GeSn2N4 in P2_1/m, uniaxially strained by +2% along [001] by GGA-PBEsol => lattice constant a 8.492 Å, lattice constant b 3.300 Å, lattice constant c 8.778 Å, density 5.699 g/cm³, mean distance to the nearest neighbour 1.925 Å, shortest distance from N to its first shell of neighbours 1.834 Å
In3Sn2 in C2/m by GGA-PBE => lattice constant a 17.48 Å, lattice constant b 4.673 Å, lattice constant c 3.403 Å, density 7.043 g/cm³, mean distance to the nearest neighbour 3.316 Å, β of the conventional cell 99.32 °
SrMn2As2 in P-3m1, ε_biax = -2% in the (0001) plane by GGA-PBEsol (remark: not the ground state) => lattice constant a 3.883 Å, lattice constant c 7.357 Å, density 6.005 g/cm³, mean distance to the nearest neighbour 2.512 Å, shortest distance from Mn to its first shell of neighbours 2.375 Å, longest distance from Mn to its first shell of neighbours 2.387 Å; vs experimental value: SrMn2As2 (trigonal, corrugated honeycomb Mn layers, P-3m1): a = 4.29, c = 7.24 Å (single crystal, 5 K, single-crystal neutron diffraction)
Ag2MnGeO4 in Pc by PBE+U => lattice constant a 5.761 Å, lattice constant b 5.789 Å, lattice constant c 9.127 Å, β of the conventional cell 128.4 °
BaSrRu2O6 in Imm2 by GGA-PBE => lattice constant a 5.663 Å, lattice constant b 7.997 Å, lattice constant c 5.704 Å, density 6.726 g/cm³, mean distance to the nearest neighbour 2.132 Å, shortest distance from Ba to its first shell of neighbours 2.652 Å
Li4NbNi3O8 in R-3m by PBE+U => lattice constant a 5.956 Å, lattice constant c 14.64 Å
SnGeSe2 in P4mm by r2SCAN+rVV10 => lattice constant a 4.967 Å, lattice constant c 4.219 Å, density 5.572 g/cm³, mean distance to the nearest neighbour 2.723 Å
In3AlPAs3 in R3m, ε_biax = -0.75% in the (0001) plane by LDA => lattice constant a 4.131 Å, lattice constant c 40.97 Å, density 5.159 g/cm³, mean distance to the nearest neighbour 2.509 Å, shortest distance from P to its first shell of neighbours 2.519 Å, longest distance from P to its first shell of neighbours 2.528 Å
Ga4Se3S in P3m1 by r2SCAN+D3(BJ) => lattice constant a 3.710 Å, lattice constant c 15.93 Å, density 4.792 g/cm³, mean distance to the nearest neighbour 2.419 Å
LiLa4CuO8 in Cmmm, uniaxially strained by +1.6% along [100] by LDA => lattice constant a 5.260 Å, lattice constant b 12.95 Å, lattice constant c 5.142 Å, density 7.152 g/cm³, mean distance to the nearest neighbour 2.104 Å, shortest distance from Cu to its first shell of neighbours 1.799 Å; vs experimental value: LiLa4CuO8 (Cmmm): a = 5.251, b = 13.154, c = 5.252 Å (diffraction, on the paper's own axes)
In3Al2As5 in Cm by GGA-PBE => lattice constant a 14.04 Å, lattice constant b 4.242 Å, lattice constant c 10.39 Å, density 4.761 g/cm³, mean distance to the nearest neighbour 2.557 Å, β of the conventional cell 119.4 °
Ni3SeO6 in P2_1/c by PBE+U => lattice constant a 5.044 Å, lattice constant b 5.216 Å, lattice constant c 9.007 Å, β of the conventional cell 123.1 °
Pb2SnGe in P-4m2 by r²SCAN => lattice constant a 4.632 Å, lattice constant c 6.570 Å, density 7.135 g/cm³, mean distance to the nearest neighbour 2.810 Å, shortest distance from Sn to its first shell of neighbours 2.901 Å, longest distance from Sn to its first shell of neighbours 2.901 Å
Cu5NiSn2 in Amm2, pressurized to 5 GPa by GGA-PBEsol => lattice constant a 4.218 Å, lattice constant b 5.324 Å, lattice constant c 9.354 Å, density 9.705 g/cm³, mean distance to the nearest neighbour 2.551 Å, shortest distance from Cu to its first shell of neighbours 2.506 Å
TiSi2C3 in P3m1, +3% uniaxial strain along [0001] by GGA-PBE => lattice constant a 3.150 Å, lattice constant c 16.21 Å, density 3.341 g/cm³, mean distance to the nearest neighbour 1.940 Å, shortest distance from C to its first shell of neighbours 1.909 Å, longest distance from C to its first shell of neighbours 2.145 Å
Mg3Zn5SSe7 in Pm by GGA-PBE => lattice constant a 8.204 Å, lattice constant b 4.097 Å, lattice constant c 12.29 Å, density 4.198 g/cm³, mean distance to the nearest neighbour 2.473 Å, β of the conventional cell 109.5 °
wurtzite GaP in P63mc, -1.6% uniaxial strain along [0001] by GGA-PBEsol => lattice constant a 3.841 Å, lattice constant c 6.214 Å, density 4.212 g/cm³, mean distance to the nearest neighbour 2.340 Å, shortest distance from P to its first shell of neighbours 2.340 Å, longest distance from P to its first shell of neighbours 2.347 Å; vs experimental value: GaP (P63mc): a = 3.839, c = 6.34 Å (nanostructure, powder X-ray diffraction); unstrained GaP (zincblende, F-43m): density = 4138 kg/m³ (298 K)
TaCrMo2N4 in P-6m2, uniaxially strained by -0.75% along [11-20] by GGA-PBEsol => lattice constant a 2.820 Å, lattice constant c 11.12 Å, density 10.48 g/cm³, mean distance to the nearest neighbour 2.119 Å, shortest distance from Ta to its first shell of neighbours 2.164 Å, longest distance from Ta to its first shell of neighbours 2.169 Å
Mn5B2P in I4/mcm by GGA-PBE => lattice constant a 5.505 Å, lattice constant c 10.28 Å; vs experimental value: a = 5.54, c = 10.49 Å (powder)
Ti4Co7Ge3Si3 in R3m, -2% biaxial strain in the (0001) plane by r²SCAN => lattice constant a 10.41 Å, lattice constant c 6.596 Å, density 7.296 g/cm³, mean distance to the nearest neighbour 2.351 Å, shortest distance from Co to its first shell of neighbours 2.246 Å, longest distance from Co to its first shell of neighbours 2.698 Å
Pb3HfNb2O9 in Cmmm, ε_biax = -2% in the (001) plane by GGA-PBEsol => lattice constant a 5.651 Å, lattice constant b 16.82 Å, lattice constant c 4.113 Å, density 9.599 g/cm³, mean distance to the nearest neighbour 2.155 Å, shortest distance from Pb to its first shell of neighbours 2.766 Å
HfW3Mo2N6 in P-3m1, pressurized to 16 GPa by GGA-PBEsol => lattice constant a 2.813 Å, lattice constant c 17.05 Å, density 14.30 g/cm³, mean distance to the nearest neighbour 2.147 Å, shortest distance from Mo to its first shell of neighbours 2.144 Å, longest distance from Mo to its first shell of neighbours 2.148 Å
W3MoS2Te6 in Pm, pressurized to 1 GPa by PBE+D3(BJ) => lattice constant a 6.236 Å, lattice constant b 3.356 Å, lattice constant c 12.93 Å, density 9.068 g/cm³, mean distance to the nearest neighbour 2.582 Å, shortest distance from S to its first shell of neighbours 2.387 Å
Cd2ZnS2Se in P3m1 by GGA-PBE => lattice constant a 4.130 Å, lattice constant c 10.25 Å, density 4.750 g/cm³, mean distance to the nearest neighbour 2.511 Å, shortest distance from Zn to its first shell of neighbours 2.472 Å, longest distance from Zn to its first shell of neighbours 2.473 Å
PdCrO2 in C2/m, ε_biax = -1.5% in the (001) plane by GGA-PBE => lattice constant a 4.926 Å, lattice constant b 2.932 Å, lattice constant c 6.360 Å, density 7.106 g/cm³, mean distance to the nearest neighbour 1.985 Å, shortest distance from Pd to its first shell of neighbours 2.030 Å
zinc silicate phase II, ε_biax = -1.5% in the (001) plane by r²SCAN => lattice constant a 6.919 Å, lattice constant c 6.582 Å, density 4.698 g/cm³, mean distance to the nearest neighbour 1.729 Å, shortest distance from Si to its first shell of neighbours 1.637 Å, longest distance from Si to its first shell of neighbours 1.637 Å; vs experimental value: unstrained Zn2SiO4 (I-42d): a = 7.007, c = 6.464 Å (diffraction structure refinement); unstrained Zn2SiO4 (willemite, R-3): density = 4 g/cm³
GaAlSb2 in R3m by GGA-PBE => lattice constant a 4.399 Å, lattice constant c 21.54 Å, density 4.696 g/cm³, mean distance to the nearest neighbour 2.692 Å
HfZr2SiO8 in C2/m by GGA-PBEsol => lattice constant a 9.235 Å, lattice constant b 6.219 Å, lattice constant c 4.729 Å, density 6.323 g/cm³, mean distance to the nearest neighbour 1.914 Å, β of the conventional cell 90.09 °
Ba3SrTa2O9 in P-3m1, ε_biax = -4.5% in the (0001) plane by LDA => lattice constant a 5.609 Å, lattice constant c 7.979 Å, density 7.681 g/cm³, mean distance to the nearest neighbour 2.138 Å, shortest distance from O to its first shell of neighbours 1.886 Å, longest distance from O to its first shell of neighbours 2.073 Å; vs experimental value: unstrained Ba3SrTa2O9 (P-3m1): a = 5.95, c = 7.47 Å (powder)
Ca2SrP2O8 in R-3m by r²SCAN => lattice constant a 5.283 Å, lattice constant c 19.05 Å, density 3.870 g/cm³, mean distance to the nearest neighbour 1.737 Å, shortest distance from O to its first shell of neighbours 1.534 Å, longest distance from O to its first shell of neighbours 1.542 Å
MgCd4Se2Te3 in I-4m2 by GGA-PBEsol => lattice constant a 4.490 Å, lattice constant c 31.06 Å, density 5.382 g/cm³, mean distance to the nearest neighbour 2.712 Å
ZnTa2O6 in C2/m, at 20 GPa by GGA-PBEsol => lattice constant a 9.418 Å, lattice constant b 3.646 Å, lattice constant c 6.108 Å, density 9.077 g/cm³, mean distance to the nearest neighbour 1.852 Å, shortest distance from Zn to its first shell of neighbours 1.840 Å